Calculated properties

We ran DFT-r2SCAN on CeS (Fm-3m) and found that its mean atomic volume is 24.5 Å^3/atom. In the lab, it shows a volume of 24.11 Å³/atom (diffraction).
We ran r2SCAN+rVV10 on B1 silver monochloride and found that its mean atomic volume is 20.8 Å^3/atom. Measurements on it find a volume of 21.33 Å³/atom (diffraction).
When Li2TiTeO6 (Pnn2) is calculated with r2SCAN+rVV10, the mean atomic volume is 10.3 Å^3/atom.
When Co2NiCu (R-3m) is calculated with DFT-r2SCAN, the mean atomic volume is 10.8 Å^3/atom.
We ran r2SCAN+rVV10 on Ga2MoO6 (P-31m) and found that its mean atomic volume is 9.9 Å^3/atom.
When TaSe2I2 (No. 2) is calculated with HSE06+D3, the mean atomic volume is 28.0 Å^3/atom.
We ran DFT-r2SCAN on Ba3Sc4O9 (R-3) and found that its mean atomic volume is 14.4 Å^3/atom.
When Ca2Pd6BH (No. 225) is calculated with DFT-r2SCAN, the mean atomic volume is 14.6 Å^3/atom.
We ran DFT-r2SCAN on CuNbMoS4 (No. 25) and found that its mean atomic volume is 19.3 Å^3/atom.
We ran r2SCAN+rVV10 on Rb3PS4 (rubidium tetrathiophosphate) (No. 62) and found that its mean atomic volume is 29.1 Å^3/atom.
We ran r2SCAN+rVV10 on PtZrS4 (P-3m1) and found that its mean atomic volume is 20.7 Å^3/atom.
When ThIrGe2 (No. 71) is calculated with DFT-r2SCAN, the mean atomic volume is 20.0 Å^3/atom.
We ran r2SCAN+rVV10 on Li3TaO4 (trilithium tantalate) (No. 12) and found that its mean atomic volume is 9.1 Å^3/atom. In experiments on Li3TaO4 (C2/c), the volume is 9.39 Å³/atom (diffraction).
We ran DFT-PBE on SrPd2P2 (I4/mmm) and found that its mean atomic volume is 17.9 Å^3/atom. Measurements on it find a volume of 17.48 Å³/atom (diffraction).
When BaMgGa2C6 (No. 183) is calculated with DFT-r2SCAN, the mean atomic volume is 14.5 Å^3/atom.
We ran r2SCAN+rVV10 on Rb2ThB6O12 (R-3) and found that its mean atomic volume is 13.4 Å^3/atom.